Crystal; Space group; Case; Method; Remark; Result; experimental value
Ba5Sb2OSe; P4/mmm, no. 123; p-type conduction; HSE06 with spin–orbit coupling; -; "highest power factor over relaxation time (300 K) 3.7 ×10¹⁰ W/(m K² s); highest power factor over relaxation time (600 K) 7.2 ×10¹⁰ W/(m K² s); highest power factor over relaxation time (900 K) 12 ×10¹⁰ W/(m K² s)"; -
Cu2ZnGeTe3S; Cm; -; r2SCAN+rVV10; -; "mean on site force constant (Cu) 75 N/m; mean on site force constant (Zn) 83 N/m; mean on site force constant (Ge) 163 N/m; mean on site force constant (Te) 132 N/m; mean on site force constant (S) 140 N/m"; -
ZnSnSbAs; I2_12_12_1, no. 24; 600 K; r2SCAN+rVV10; -; "cubic forces at classical thermal displacements percent of harmonic 26; four phonon percent of heat carrying phonons scattering 22; tunnelling percent of conductivity 3"; -
Bi2O2Se; I4/mmm, no. 139; -; DFT (r2SCAN); -; "mean electronic permittivity 11.00; mean polar phonon 33 meV; mean phonon 25 meV"; electronic permittivity = 13.3 (single crystal, in the basal plane, infrared reflectivity fit)
LaPd2Ge2; I4/mmm, no. 139; -; DFT (r2SCAN); -; "plasma energy (a) 4.5 eV; plasma energy (c) 6.3 eV"; -
Ca2ZnGe2O7; P-42_1m, no. 113; p-type conduction; r2SCAN with spin–orbit coupling; -; "Seebeck coefficient at 900 K (doping 1e+18 per cm³) 824 μV/K; Seebeck coefficient at 900 K (doping 1e+19 per cm³) 625 μV/K; Seebeck coefficient at 900 K (doping 1e+20 per cm³) 427 μV/K; Seebeck coefficient at 900 K (doping 1e+21 per cm³) 228 μV/K"; -
BaAu2SnS4; C222_1, no. 20; -; r2SCAN+rVV10 and r2SCAN; signs depend on the cell's orientation; "piezoelectric stress coefficient (e14) 0.05 C/m²; piezoelectric stress coefficient (e25) 0.06 C/m²; piezoelectric stress coefficient (e36) -0.07 C/m²"; -
Ba3Yb2O5Te; P4/mmm, no. 123; -; DFT (r2SCAN); -; "energy above hull 0.0 meV/atom; cohesive energy 5.42 eV/atom; density 7.10 g/cm³; formation energy with spin-orbit coupling -3.022 eV/atom"; -
InGeSbO6; P4_2nm, no. 102; -; DFT (r2SCAN); -; "rms displacement at 298 K (In, c) 0.050 Å; rms displacement at 298 K (In, perpendicular to c) 0.064 Å; rms displacement at 298 K (Ge, c) 0.049 Å; rms displacement at 298 K (Ge, perpendicular to c) 0.057 Å; rms displacement at 298 K (Sb, c) 0.045 Å; rms displacement at 298 K (Sb, perpendicular to c) 0.052 Å"; -
LiGaRh4O8; F-43m, no. 216; 600 K; DFT (r2SCAN); -; "cubic forces at classical thermal displacements percent of harmonic 21; four phonon percent of heat carrying phonons scattering 6; tunnelling percent of conductivity 2"; -
K8Bi2Se; Immm, no. 71; -; r2SCAN+rVV10; -; "highest phonon frequency 165 cm-1; highest longitudinal phonon frequency at gamma 162 cm-1; mean phonon frequency 85 cm-1; Debye temperature of the mean phonon frequency 163 K; widest phonon gap 0 cm-1; zero point energy 15.8 meV/atom"; -
LaAlO3; I4/mcm, no. 140; p-type conduction; HSE06 with spin–orbit coupling; -; "Seebeck coefficient at 900 K (doping 1e+18 per cm³) 875 μV/K; Seebeck coefficient at 900 K (doping 1e+19 per cm³) 677 μV/K; Seebeck coefficient at 900 K (doping 1e+20 per cm³) 479 μV/K; Seebeck coefficient at 900 K (doping 1e+21 per cm³) 284 μV/K"; -